According to GW (G₀W₀@PBEsol), zinc-blende BP has a calculated E$_g$ of 1.90 eV. When BP (F-43m) is measured, the band gap is 2.0 eV (zinc blende).

At the PBE level, zinc-blende BeSe (space group F-43m) shows a calculated E$_g$ of 2.68 eV. In experiments on BeSe (F-43m), the band gap is 4.2 eV.

According to HSE06, antifluorite Li$_2$S (space group Fm$\bar{3}$m, No. 225) has a calculated E$_g$ of 4.37 eV.

At the HSE06@PBE level, clausthalite (PbSe) shows a calculated E$_g$ of 0.56 eV. In experiments on it, the band gap is 0.27 eV (powder, diffuse reflectance).